Computed values

Q: What does DFT (PBE) give for GeHfO3 (space group Amm2, No. 38) (at p = 6 GPa)?
A: The unit-cell edge length a is 3.985 Å, the lattice parameter b is 5.762 Å, the lattice parameter c is 5.953 Å, the crystal density is 7.267 g/cm^3, the average distance from each atom to its closest neighbor is 1.960 Å and the distance from oxygen to the closest atom in its first coordination shell is 1.916 Å.

Q: What does DFT (PBE) give for 4H-ZnS?
A: The unit-cell edge length a is 3.847 Å, the lattice parameter c is 12.59 Å, the crystal density is 4.012 g/cm^3 and the average distance from each atom to its closest neighbor is 2.356 Å.
In experiments on it, a = 3.82, c = 12.48 Å (4H). In experiments on ZnS (wurtzite, P63mc), the density is 4.1 g/cm³ (synthetic).

Q: What does DFT-LDA give for BaCaSn2O6 (space group P4/mmm, No. 123) (-2.4% (001) biaxial strain)?
A: The unit-cell edge length a is 3.942 Å, the lattice parameter c is 8.182 Å, the crystal density is 6.671 g/cm^3, the average distance from each atom to its closest neighbor is 2.148 Å, the distance from oxygen to the closest atom in its first coordination shell is 1.972 Å and the maximum distance from O to its first-shell neighbors is 2.084 Å.

Task: estimate the DFT (PBE) result for AlB2-type TaB2.
Answer: unit-cell edge length a 3.096 Å, lattice parameter c 3.328 Å, crystal density 12.18 g/cm^3, average distance from each atom to its closest neighbor 2.006 Å, distance from tantalum to the closest atom in its first coordination shell 2.442 Å and maximum distance from Ta to its first-shell neighbors 2.442 Å
Measurements on it find a = 3.088 Å (AlB2 type, X-ray diffraction) and a density of 12.6 g/cm³ (AlB2 type, X-ray).

Task: estimate the DFT (PBE) result for Hf3VFe2Si6 (space group Immm).
Answer: unit-cell edge length a 5.151 Å, lattice parameter b 7.879 Å and lattice parameter c 17.15 Å

Task: estimate the DFT (PBE) result for W3O8 (space group Cmmm, No. 65).
Answer: unit-cell edge length a 6.544 Å, lattice parameter b 10.29 Å, lattice parameter c 3.812 Å, crystal density 8.791 g/cm^3, average distance from each atom to its closest neighbor 1.921 Å and distance from tungsten to the closest atom in its first coordination shell 1.902 Å

Q: What does r2SCAN meta-GGA give for NaLiSn4As4 (space group P2/m, No. 10) (-1.6% (001) biaxial strain)?
A: The unit-cell edge length a is 6.858 Å, the lattice parameter b is 3.934 Å, the lattice parameter c is 9.298 Å, the crystal density is 5.468 g/cm^3, the average distance from each atom to its closest neighbor is 2.722 Å and the distance from arsenic to the closest atom in its first coordination shell is 2.660 Å.

Task: estimate the DFT (PBEsol) result for YSc2InN4 (space group Cm).
Answer: unit-cell edge length a 21.22 Å, lattice parameter b 3.283 Å, lattice parameter c 5.691 Å, crystal density 5.883 g/cm^3, average distance from each atom to its closest neighbor 2.273 Å and β (conventional cell) 95.14 degrees

Q: What does DFT (PBE) give for hieratite (K2SiF6)?
A: The unit-cell edge length a is 8.261 Å, the crystal density is 2.595 g/cm^3, the average distance from each atom to its closest neighbor is 1.992 Å, the distance from silicon to the closest atom in its first coordination shell is 1.720 Å and the maximum distance from Si to its first-shell neighbors is 1.720 Å.
Experimentally, it has a = 8.046 Å (diffraction) and a density of 2.67 g/cm³ (hieratite, cubic, specific gravity of mineral).

Task: estimate the DFT (PBEsol) result for ScGaAlN3 (space group I4mm, No. 107) (-3% (001) biaxial strain).
Answer: unit-cell edge length a 2.957 Å, lattice parameter c 13.00 Å, crystal density 5.369 g/cm^3, average distance from each atom to its closest neighbor 2.054 Å, distance from scandium to the closest atom in its first coordination shell 2.095 Å and maximum distance from Sc to its first-shell neighbors 2.241 Å

Q: What does DFT (PBE) give for Li4MoFe3P4 (space group Amm2, No. 38) (-3% (100) biaxial strain)?
A: The unit-cell edge length a is 3.758 Å, the lattice parameter b is 7.274 Å, the lattice parameter c is 11.91 Å, the crystal density is 4.236 g/cm^3, the average distance from each atom to its closest neighbor is 2.331 Å and the distance from phosphorus to the closest atom in its first coordination shell is 2.205 Å.

Task: estimate the r2SCAN meta-GGA result for Ru4Pt2NiAl7 (space group P4mm, No. 99) (-2.4% uniaxial deformation along [110]).
Answer: unit-cell edge length a 2.991 Å, lattice parameter c 20.62 Å, crystal density 9.381 g/cm^3, average distance from each atom to its closest neighbor 2.517 Å, distance from ruthenium to the closest atom in its first coordination shell 2.487 Å and maximum distance from Ru to its first-shell neighbors 3.003 Å

Q: What does PBE+D3(BJ) give for GaTaAs2Br2 (space group Pm) (at 1.5 GPa)?
A: The unit-cell edge length a is 5.746 Å, the lattice parameter b is 3.563 Å, the lattice parameter c is 6.472 Å, the crystal density is 7.043 g/cm^3, the average distance from each atom to its closest neighbor is 2.584 Å and the distance from tantalum to the closest atom in its first coordination shell is 2.540 Å.

Task: estimate the DFT (PBE) result for monoclinic Cr3Se4 (space group C2/m).
Answer: unit-cell edge length a 13.33 Å, lattice parameter b 3.673 Å, lattice parameter c 6.432 Å, crystal density 5.597 g/cm^3, average distance from each atom to its closest neighbor 2.548 Å and β (conventional cell) 117.2 degrees
Experimentally, Cr3Se4 (C2/m) has b = 3.607 Å (diffraction, on the paper's own axes) and a density of 5.818 g/cm³ (monoclinic, NiAs-related, X-ray density, X-ray diffraction).

Task: estimate the DFT (PBEsol) result for Ni2Au2In3Sn3 (space group P3m1).
Answer: unit-cell edge length a 4.266 Å, lattice parameter c 13.00 Å, crystal density 9.820 g/cm^3, average distance from each atom to its closest neighbor 2.630 Å, distance from gold to the closest atom in its first coordination shell 2.598 Å and maximum distance from Au to its first-shell neighbors 3.027 Å

Task: estimate the PBE+D3(BJ) result for Bi2TeSe (space group P3m1, No. 156).
Answer: unit-cell edge length a 4.319 Å, lattice parameter c 23.25 Å, crystal density 8.284 g/cm^3 and average distance from each atom to its closest neighbor 3.029 Å

Task: estimate the DFT (PBEsol) result for CrTaS4 (space group Cmmm, No. 65) (-1.5% uniaxial deformation along [010]).
Answer: unit-cell edge length a 7.990 Å, lattice parameter b 8.035 Å, lattice parameter c 3.408 Å, crystal density 5.483 g/cm^3, average distance from each atom to its closest neighbor 2.327 Å and distance from chromium to the closest atom in its first coordination shell 2.300 Å

Q: What does DFT (PBEsol) give for Mg6CdZnO8 (space group P4/mmm, No. 123) (-2% uniaxial deformation along [001])?
A: The unit-cell edge length a is 4.351 Å, the lattice parameter c is 8.409 Å, the crystal density is 4.712 g/cm^3, the average distance from each atom to its closest neighbor is 2.071 Å, the distance from oxygen to the closest atom in its first coordination shell is 1.977 Å and the maximum distance from O to its first-shell neighbors is 2.227 Å.

Q: What does DFT (PBE) give for CrReO6 (space group P4/mmm) (at 2.5 GPa)?
A: The unit-cell edge length a is 3.694 Å, the lattice parameter c is 7.372 Å, the crystal density is 5.517 g/cm^3, the average distance from each atom to its closest neighbor is 1.842 Å, the distance from chromium to the closest atom in its first coordination shell is 1.847 Å and the maximum distance from Cr to its first-shell neighbors is 1.852 Å.

Task: estimate the r²SCAN+D3(BJ) result for NbWSSe3 (space group P3m1, No. 156) (-1% (0001) biaxial strain).
Answer: unit-cell edge length a 3.314 Å, lattice parameter c 12.78 Å, crystal density 7.457 g/cm^3, average distance from each atom to its closest neighbor 2.513 Å, distance from niobium to the closest atom in its first coordination shell 2.450 Å and maximum distance from Nb to its first-shell neighbors 2.581 Å

Q: What does DFT (PBEsol) give for BeVMn (space group Ama2) (+1.5% biaxial strain in the (001) plane)?
A: The unit-cell edge length a is 7.384 Å, the lattice parameter b is 7.796 Å, the lattice parameter c is 4.425 Å, the crystal density is 5.991 g/cm^3, the average distance from each atom to its closest neighbor is 2.317 Å and the distance from manganese to the closest atom in its first coordination shell is 2.190 Å.

Q: What does DFT (PBE) give for PdNi (space group R-3m, No. 166) (+0.75% (0001) biaxial strain)?
A: The unit-cell edge length a is 2.719 Å, the lattice parameter c is 12.64 Å, the crystal density is 10.16 g/cm^3, the average distance from each atom to its closest neighbor is 2.627 Å, the distance from palladium to the closest atom in its first coordination shell is 2.627 Å and the maximum distance from Pd to its first-shell neighbors is 2.719 Å.

Q: What does rev-vdW-DF2 give for PbSi4C2Ge3 (space group R3m, No. 160) (+2.4% (0001) biaxial strain)?
A: The unit-cell edge length a is 3.387 Å, the lattice parameter c is 55.17 Å, the crystal density is 5.104 g/cm^3, the average distance from each atom to its closest neighbor is 2.182 Å, the distance from lead to the closest atom in its first coordination shell is 2.548 Å and the maximum distance from Pb to its first-shell neighbors is 2.548 Å.

Q: What does r2SCAN meta-GGA give for Nb2Se3 (space group P21/m, No. 11) (-1.5% (001) biaxial strain)?
A: The unit-cell edge length a is 6.501 Å, the lattice parameter b is 3.417 Å, the lattice parameter c is 9.357 Å, the crystal density is 6.946 g/cm^3, the average distance from each atom to its closest neighbor is 2.573 Å and the distance from niobium to the closest atom in its first coordination shell is 2.510 Å.
In the lab, Nb2Se3 (P21/m) shows a = 6.503, b = 3.434, c = 9.215 Å (diffraction, on the paper's own axes). In the lab, unstrained Nb2Se3 (Mo2S3 type, P21/m) shows a density of 7.012 g/cm³ (X-ray density, X-ray diffraction).

Task: estimate the DFT (PBE) result for rutile SnO2 (space group P42/mnm, No. 136) (-2% (001) biaxial strain).
Answer: unit-cell edge length a 4.735 Å, lattice parameter c 3.290 Å, crystal density 6.784 g/cm^3, average distance from each atom to its closest neighbor 2.054 Å, distance from tin to the closest atom in its first coordination shell 2.054 Å and maximum distance from Sn to its first-shell neighbors 2.093 Å
As measured, unstrained SnO2 (cassiterite, P42/mnm) has a density of 7 g/cm³ (synthetic). As measured, unstrained SnO2 (rutile, P42/mnm) has a = 4.738, c = 3.188 Å (299 K, X-ray diffraction).

Task: estimate the PBE+U result for Sr2CrAs2O9 (space group P21/m, No. 11).
Answer: unit-cell edge length a 8.372 Å, lattice parameter b 5.848 Å, lattice parameter c 9.055 Å and β (conventional cell) 114.6 degrees

Task: estimate the DFT (PBE) result for In2GaAlN4 (space group Cm, No. 8) (+1.5% uniaxial deformation along [100]).
Answer: unit-cell edge length a 12.55 Å, lattice parameter b 3.351 Å, lattice parameter c 5.870 Å, crystal density 5.845 g/cm^3, average distance from each atom to its closest neighbor 1.994 Å and distance from nitrogen to the closest atom in its first coordination shell 1.935 Å

Q: What does DFT (PBEsol) give for 1T-LiTiS2?
A: The unit-cell edge length a is 3.383 Å, the lattice parameter c is 6.156 Å, the crystal density is 3.236 g/cm^3 and the average distance from each atom to its closest neighbor is 2.465 Å.
In the lab, it shows a = 3.459, c = 6.188 Å (diffraction).

Task: estimate the PBE+D3(BJ) result for CuSb2GaTe5 (space group P3m1, No. 156).
Answer: unit-cell edge length a 4.127 Å, lattice parameter c 16.33 Å, crystal density 6.998 g/cm^3, average distance from each atom to its closest neighbor 2.887 Å, distance from tellurium to the closest atom in its first coordination shell 2.748 Å and maximum distance from Te to its first-shell neighbors 3.133 Å

Task: estimate the DFT (PBE) result for Ga4AsSb3 (space group Amm2) (-1% uniaxial strain along [010]).
Answer: unit-cell edge length a 4.321 Å, lattice parameter b 8.549 Å, lattice parameter c 12.24 Å, crystal density 5.281 g/cm^3, average distance from each atom to its closest neighbor 2.590 Å and distance from arsenic to the closest atom in its first coordination shell 2.530 Å

Task: estimate the DFT (PBEsol) result for Ru2CoPtSi8 (space group R3m).
Answer: unit-cell edge length a 3.801 Å, lattice parameter c 41.52 Å, crystal density 6.528 g/cm^3 and average distance from each atom to its closest neighbor 2.372 Å

Q: What does DFT (PBE) give for Sc4InN5 (space group I4/mmm, No. 139) (+1.5% (001) biaxial strain)?
A: The unit-cell edge length a is 3.266 Å, the lattice parameter c is 22.67 Å, the crystal density is 5.006 g/cm^3, the average distance from each atom to its closest neighbor is 2.236 Å, the distance from scandium to the closest atom in its first coordination shell is 2.200 Å and the maximum distance from Sc to its first-shell neighbors is 2.311 Å.